Calculated properties

CdZn<sub>2</sub>O<sub>3</sub> in P3m1, #156, neutral vacancy on the oxygen sublattice (site 5 of 6), 48-atom cell | r2SCAN+D3(BJ) | calculated HOMO-LUMO gap 0.078 eV
NaCl-type SrO(001), 13.0 Å film | LAK | electron affinity (EA) 1.12 eV [measured: SrO (Fm-3m): electron affinity 1 eV]
zinc-blende BP in F-43m, #216 | r2SCAN | calculated lowest direct band-gap energy E<sub>dir</sub> 3.614 eV [measured: BP (F-43m): smallest direct gap 4.25 eV (film, photo- and electroreflectance)]
NbWSe<sub>4</sub> in Cm, #8, freestanding sheet, 2 layers | r2SCAN | DOS within ~0.2 eV of E<sub>F</sub> 0.487 states/eV per atom
PtPdGe<sub>2</sub>(100) in Pmn2<sub>1</sub>, #31, 7.3 Å film | vdW-DF-cx | WF 4.78 eV
Pd | r2SCAN (remark: doubtful) | DOS within ~0.4 eV of E<sub>F</sub> 1.585 states/eV per atom
Al2GaP2As in Imm2, (010) surface, 3.9 Å film | PBE | electron affinity (EA) 3.69 eV
B1 ZrN(001), 13.7 Å film | PBEsol | mean nearest-neighbour distance 2.223 Å | extent of the slab's atomic coordinates along the surface normal 11.49 Å | minimum nearest-neighbour distance 2.130 Å